{"compound": "MgHgTe2 (magnesium mercury telluride)", "space_group": "P3m1", "method": "r2SCAN meta-GGA", "me* [m₀]": 0.07}
{"compound": "RbKCl2 (rubidium potassium chloride)", "space_group": "Fm-3m", "method": "RPA@r2SCAN", "heat of formation [eV atom⁻¹]": -2.20}
{"compound": "GaAlP2", "space_group": "P-4m2", "system": "at 6 GPa", "method": "r2SCAN meta-GGA", "volume [Å³ per atom]": 19.2}
{"compound": "BaTaN2 (barium tantalum nitride)", "space_group": "R-3m", "method": "BEEF-vdW", "heat of formation [eV atom⁻¹]": -0.84}
{"compound": "TeSePtS6", "space_group": "Cm", "method": "r2SCAN+D3(BJ)", "volume [Å³ per atom]": 22.1}
{"compound": "Ga5N2As2Sb", "space_group": "R3m", "method": "PET-OMAD-S (machine-learned potential)", "VRH shear modulus G [GPa]": 29.62, "polycrystalline Young's modulus (Hill) [GPa]": 78.77, "elastic constant C11 [GPa]": 109.0, "elastic constant C12 [GPa]": 60.50, "elastic constant C13 [GPa]": 49.50, "elastic constant C33 [GPa]": 163.7}
{"compound": "intermetallic Ti2Sn", "space_group": "P-62m", "method": "HSEsol", "volume [Å³ per atom]": 17.9, "experiment": "Ti2Sn (P63/mmc): volume 17.81 Å³/atom (diffraction)"}
{"compound": "intermetallic Sr2CaMg3", "space_group": "P4/mmm", "method": "revTPSS", "heat of formation [eV atom⁻¹]": -0.06}
{"compound": "InAl3P2Sb2", "space_group": "P-4m2", "method": "GGA-PBEsol", "lowest zone-center optical phonon frequency (negative if imaginary) [1/cm]": 54.25}
{"compound": "Tl2SbBi", "space_group": "I-42d", "method": "MACE-MPA-0 (machine-learned potential)", "remark": "without LO-TO splitting", "highest optical phonon frequency at Γ [1/cm]": 121}
{"compound": "intermetallic YCd5", "space_group": "F-43m", "method": "HSE06 hybrid DFT", "calculated energy band gap [eV]": 0.00}
{"compound": "SiTe2", "space_group": "Ibam", "system": "(001) biaxial strain, ε = -0.75%", "method": "vdW-DF-cx", "calculated energy band gap [eV]": 0.00}
{"compound": "Ti4AlGe (titanium aluminum germanide)", "space_group": "I422", "method": "HSE06 hybrid DFT", "heat of formation [eV atom⁻¹]": -0.44}
{"compound": "intermetallic FeRhCu4", "space_group": "Amm2", "method": "MACE-MPA-0 (machine-learned potential)", "VRH shear modulus G [GPa]": 48.18, "polycrystalline Young's modulus (Hill) [GPa]": 130.9, "Poisson's ratio from the Hill-averaged bulk and shear moduli": 0.359, "longitudinal acoustic velocity (polycrystalline average) [km s⁻¹]": 4.903, "aggregate shear-wave velocity VS [km s⁻¹]": 2.300, "elastic-constant Debye temperature TD [K]": 331.7}
{"compound": "VMnSe2 (vanadium manganese selenide)", "space_group": "P-4m2", "method": "vdW-DF-C09", "calculated energy band gap [eV]": 0.00}
{"compound": "intermetallic CrNiAuPd", "space_group": "Pmmm", "method": "PBEsol+SOC", "total magnetic moment per atom [μ_B/atom]": 0.79}
{"compound": "BaAuGe3", "space_group": "I4mm", "method": "HSE06 hybrid DFT", "heat of formation [eV atom⁻¹]": -0.45}
{"compound": "Au2HgGeTeSSe2", "space_group": "P1", "method": "HSE06 hybrid DFT", "calculated energy band gap [eV]": 1.13}
{"compound": "ScLiSSe", "space_group": "R3m", "method": "SevenNet-l3i5 (machine-learned potential)", "volume [Å³ per atom]": 21.5}
{"compound": "SrRu2S4O2", "space_group": "C2", "system": "(001) biaxial strain, ε = +1%", "method": "MACE-MPA-0 (machine-learned potential)", "remark": "doubtful: it relaxed to a cell whose proportions differ from the given one's by over 8%", "strain energy Es [meV atom⁻¹]": 0.267, "average in-plane stress (tensile positive) [GPa]": 0.261}
{"compound": "MgHgS2 (magnesium mercury sulfide)", "space_group": "Pmn21", "method": "GGA-PBEsol", "aggregate shear-wave velocity VS [km s⁻¹]": 1.827, "elastic-constant Debye temperature TD [K]": 218.7}
{"compound": "CaRhSi5 (calcium rhodium silicide)", "space_group": "P4/mmm", "system": "in the unit cell of CaRhAl5", "method": "DFT-LDA", "density of states within about 0.2 eV of the Fermi energy [states/eV per atom]": 0.315}
{"compound": "SrRuO3", "space_group": "I4/mcm", "system": "+0.5% biaxial strain in the (110) plane", "method": "HSE06 hybrid DFT", "calculated energy band gap [eV]": 0.00, "experiment": "unstrained SrRuO3 (phase not stated): band gap 0 eV (metallic, no gap)"}
{"compound": "intermetallic TaFePtPd", "space_group": "I-4m2", "system": "(001) biaxial strain, ε = +2%", "method": "HSE06 hybrid DFT", "lowest zone-center optical phonon frequency (negative if imaginary) [1/cm]": 71.87}